{"formula": "monoclinic BiO3Sr", "case": "+1.5% isotropic strain within the (010) plane", "lab value": "BiO3Sr (P21/c): a = 5.948 Å (diffraction refinement in P21/n, on the paper's own axes)", "xc": "r2SCAN", "lattice constant a [Å]": 6.047, "cell parameter along the b axis [Å]": 6.060, "c-axis length [Å]": 10.54, "calculated density [g/cm³]": 7.232, "average nearest-neighbour interatomic distance [Å]": 2.235, "shortest Bi–neighbor distance in the first coordination shell [Å]": 2.133}
{"formula": "intermetallic MgCuAgZn6", "sg": "Cm, #8", "case": "+1.5% isotropic strain within the (010) plane", "xc": "r2SCAN", "lattice constant a [Å]": 8.803, "cell parameter along the b axis [Å]": 3.845, "c-axis length [Å]": 8.293, "calculated density [g/cm³]": 7.362, "average nearest-neighbour interatomic distance [Å]": 2.667, "shortest Mg–neighbor distance in the first coordination shell [Å]": 2.743}
{"formula": "sodium mercury fluoride NaHgF3", "sg": "R3c, #161", "xc": "PBEsol", "lattice constant a [Å]": 5.861, "c-axis length [Å]": 15.17, "calculated density [g/cm³]": 6.193, "average nearest-neighbour interatomic distance [Å]": 2.263}
{"formula": "C5OTi6", "sg": "C2/m, #12", "xc": "r2SCAN", "lattice constant a [Å]": 5.298, "cell parameter along the b axis [Å]": 9.172, "c-axis length [Å]": 5.295, "calculated density [g/cm³]": 4.977, "average nearest-neighbour interatomic distance [Å]": 2.127, "conventional unit cell angle β [°]": 109.6}
{"formula": "C14H12O8S4", "sg": "P-1", "lab value": "a = 6.867, b = 7.878, c = 8.434 Å (single crystal, 100 K, single-crystal X-ray diffraction, on the paper's own axes)", "xc": "r²SCAN+D3(BJ)", "lattice constant a [Å]": 6.854, "cell parameter along the b axis [Å]": 7.762, "c-axis length [Å]": 8.378, "calculated density [g/cm³]": 1.724, "average nearest-neighbour interatomic distance [Å]": 1.249, "shortest H–neighbor distance in the first coordination shell [Å]": 1.086}
{"formula": "holmium manganese carbide Ho2Mn5C4", "sg": "Fmmm, #69", "xc": "PBE", "lattice constant a [Å]": 4.903, "cell parameter along the b axis [Å]": 9.636, "c-axis length [Å]": 10.36}
{"formula": "intermetallic Pd3Ga7", "sg": "Im-3m, #229", "lab value": "a = 8.772 Å", "xc": "r2SCAN", "lattice constant a [Å]": 8.782, "calculated density [g/cm³]": 7.916, "average nearest-neighbour interatomic distance [Å]": 2.580}
{"formula": "ZrMoSi2C4", "sg": "P3m1", "case": "P3m1 order with 40% unlike pairs", "xc": "r2SCAN", "lattice constant a [Å]": 3.227, "c-axis length [Å]": 11.07, "calculated density [g/cm³]": 4.848, "average nearest-neighbour interatomic distance [Å]": 1.949}
{"formula": "intermetallic Fe2Pd6Au", "sg": "Fmmm, #69", "case": "ISPIN = 1", "xc": "PBEsol", "lattice constant a [Å]": 3.703, "cell parameter along the b axis [Å]": 11.64, "c-axis length [Å]": 11.65, "calculated density [g/cm³]": 12.53, "average nearest-neighbour interatomic distance [Å]": 2.527}
{"formula": "BaMg2O3", "sg": "Immm", "xc": "HSE06", "lattice constant a [Å]": 3.576, "cell parameter along the b axis [Å]": 4.170, "c-axis length [Å]": 10.58, "calculated density [g/cm³]": 4.923, "average nearest-neighbour interatomic distance [Å]": 2.150}
{"formula": "Sc4RhCo2Zn", "sg": "R-3m", "xc": "r2SCAN", "remark": "doubtful: a missing or small moment may come from starting with too little spin, or none", "lattice constant a [Å]": 4.494, "c-axis length [Å]": 22.18}
{"formula": "intermetallic Co7Ni2Cu", "sg": "P3m1, #156", "case": "12 GPa", "xc": "PBEsol", "lattice constant a [Å]": 2.418, "c-axis length [Å]": 19.68, "calculated density [g/cm³]": 9.891, "average nearest-neighbour interatomic distance [Å]": 2.386, "shortest Cu–neighbor distance in the first coordination shell [Å]": 2.418, "longest Cu bond length in the first coordination shell [Å]": 2.480}